Formula & Symmetry & Case & Functional & Remark & Result & observed \\
\hline
monoclinic Ca2Fe2N3 & C2/m & - & BLYP & doubtful: it includes the strain energy of another functional's geometry & ΔEf -0.75 eV per atom & - \\
cubic O3RuSb & Pm-3m & - & PBEsol & - & mean atomic volume 11.8 Å³ per atom & - \\
orthorhombic Mo2N2RuV & Amm2 & - & HSE06 & - & mean atomic volume 11.4 Å³ per atom & - \\
tetragonal Bi4SbY5 & I4/m & - & HSE06 & - & electronic DOS in a window of about ±0.2 eV centered on the Fermi energy 0.098 states/eV per atom & - \\
rhombohedral As2Ga2In5Sb5 & R3m & external pressure of 1 GPa & r2SCAN & - & unit-cell parameter a 4.433 angstrom; unit cell dimension c 76.17 angstrom; density 5.657 g/cm³; mean nearest-neighbour (NN) spacing 2.661 angstrom; shortest center-to-vertex distance in the Sb coordination polyhedron 2.638 angstrom; distance from Sb to its farthest first-shell neighbor 2.827 angstrom & - \\
MgNiGa & I4mm & - & r2SCAN & - & mean atomic volume 14.4 Å³ per atom & - \\
WMo5N3 & P3m1 & +2% biaxial strain in the (0001) plane & r2SCAN+SOC & - & mean atomic volume 12.2 Å³ per atom & - \\
monoclinic HfPoSe4 & P2/m & - & HSE06 & - & computed direct band gap 1.724 eV & - \\
tetragonal BiO4Yb & I41/amd & same cell size and shape as YbVO4 & r2SCAN & - & me* 0.23 m_e & - \\
tetragonal Rh2ScTe2Yb & P-4m2 & (001) biaxial strain, ε = +0.5% & r2SCAN & - & E_strained − E_unstrained 0.547 meV per atom; average in-plane normal stress (+ tensile, − compressive) 0.905 GPa & - \\
cubic Ir2MnSn & Fm-3m & - & MACE-MPA-0 (machine-learned potential) & doubtful: the cell is unstable against strain in DFT & c11 153.1 GPa; c12 227.5 GPa; c44 101.0 GPa & - \\
MgPt4PdSb & P4/mmm & +1.5% biaxial strain in the (001) plane, other dimensions held & HSEsol & - & electronic DOS in a window of about ±0.2 eV centered on the Fermi energy 0.267 states/eV per atom & - \\
hexagonal yttrium monosulfide & P63/mmc & wurtzite starting geometry & PBEsol & - & mean atomic volume 24.8 Å³ per atom & YS (Fm-3m): volume = 20.65 Å³/atom (diffraction) \\
Ca2MgMoO6 & C2/m & - & PBEsol & - & ΔEf -2.70 eV per atom & - \\
trigonal Ag3In2 & P-3m1 & - & PET-OMat-S (machine-learned potential) & - & modulus of rigidity (Hill average) 14.66 GPa; polycrystalline Young's modulus (Hill) 40.93 GPa; c11 83.48 GPa; c12 62.14 GPa; c13 42.29 GPa; c33 135.8 GPa & - \\
Cd5HgO6 & C2/m & -0.8% biaxial strain in the (001) plane & HSE06 & doubtful & computed direct band gap 0.322 eV & - \\
monoclinic FeNi2PdPt4 & Pm & same cell size and shape as FeCo4Ni2Pd & MGGAC & - & electronic DOS in a window of about ±0.2 eV centered on the Fermi energy 0.647 states/eV per atom; near-EF spin polarization -42.16 %; maximum atom-resolved spin moment 3.081 Bohr magnetons & - \\
monoclinic CuTe2Y & C2/m & - & r2SCAN & - & S-wave velocity of the polycrystalline material 1.858 km s⁻¹; elastic Debye temperature θD 203.5 K & - \\
orthorhombic GeNbO4 & Cmmm & (001) biaxial strain, ε = -1% & SCAN & - & computed band gap 0.00 eV & - \\
Hf2NbMo3 & R-3m & - & LDA (VWN)+SOC & - & electronic DOS in a window of about ±0.2 eV centered on the Fermi energy 0.622 states/eV per atom & - \\
trigonal silicon diselenide & P-3m1 & ε_biax = +2.25% in the (0001) plane, all other strains zero & r2SCAN+rVV10 & doubtful & mh* (harmonic average over directions) 1.004 m_e & - \\
hexagonal Ga2GdLaNi4 & P-6m2 & - & r2SCAN & - & c13 55.94 GPa; c33 118.8 GPa; c44 22.82 GPa; maximum atom-resolved spin moment 7.020 Bohr magnetons; Poisson's ratio (Hill) 0.329; longitudinal sound velocity vl (polycrystalline) 4.219 km s⁻¹ & - \\
tetragonal Al2BeN4Si & I-42m & - & r2SCAN & - & modulus of rigidity (Hill average) 149.6 GPa; polycrystalline Young's modulus (Hill) 365.9 GPa; c11 333.5 GPa; c12 155.5 GPa; c13 161.3 GPa & - \\
trigonal CaFeO6Te & P312 & uud state & B3PW91 & doubtful & total energy with respect to the ferromagnetically initialised state -0.420 meV per Fe atom & - \\